First-principles data

AgYOS (Pmm2) | DFT (PBEsol) | B0: 77 GPa
PtO2, 2D slab, +1.6% biaxial strain in its plane | DFT (PBEsol) (remark: without LO-TO splitting) | highest Γ-point phonon frequency: 562 cm^-1
BiSb (P21/m), -1% uniaxial strain along [001] | DFT (PBE) (remark: doubtful) | strain-induced change in total energy: 0.864 meV/atom
MnNiCo6 (P4/mmm) | DFT-LDA (remark: doubtful) | volume per atom: 9.9 Å³ per atom
BeSO4 (I-4, tetragonal), -3% uniaxial strain along [110] | GW (G₀W₀@PBEsol) | computed smallest valence-to-conduction band gap at the same k-point: 10.59 eV
Rb2MoO4 (Fd-3m) | DFT (PBEsol) | volume per atom: 19.3 Å³ per atom [observed: Rb2MoO4 (C2/m): volume = 20.24 Å³/atom (diffraction)]
RuCoNi2 (Cc), -2.4% uniaxial strain along [100] | DFT (PBE) | average DOS within approximately ±0.2 eV of the Fermi level: 1.463 states/eV per atom | degree of spin polarisation around EF: -31.62 % | maximum spin magnetic moment on a single atom: 1.593 Bohr magnetons | strain-induced change in total energy: 6.756 meV/atom | tension-positive uniaxial stress: -7.687 GPa
Re3S4Cl (P-1), -3% biaxial strain in the (001) plane | PBE+D3(BJ) | orientationally averaged effective hole mass (harmonic average): 0.632 m_0 | strain-induced change in total energy: 19.05 meV/atom | ⟨σ∥⟩ (tension positive): -5.347 GPa
ZrNbN2 (P3m1, trigonal) | PET-MAD-S 1.6 (machine-learned potential) | B0: 230 GPa
α-Na2IrO3, -1.5% biaxial strain in the (001) plane | DFT (PBE) | a-axis length: 5.457 Å | lattice constant b: 9.427 Å | lattice constant c: 5.688 Å | D_calc: 6.872 g/cm3 | mean distance to the closest neighbouring atom: 2.134 Å | min. Na–1NN distance: 2.280 Å [observed: Na2IrO3 (C2/m): a = 5.43, b = 9.4, c = 5.61 Å (single crystal, single-crystal XRD, on the paper's own axes)]
ZrS (P4/nmm, tetragonal), -2.25% biaxial strain in the (001) plane, other dimensions held | revPBE | average DOS within approximately ±0.2 eV of the Fermi level: 0.693 states/eV per atom | strain-induced change in total energy: 20.66 meV/atom | ⟨σ∥⟩ (tension positive): -8.002 GPa
W3S4Se2, 2D slab, +3% biaxial strain in its plane | GFN1-xTB (tight binding) | strain-induced change in total energy: 21.39 meV/atom | average in-plane stress (tensile positive): 3.582 N/m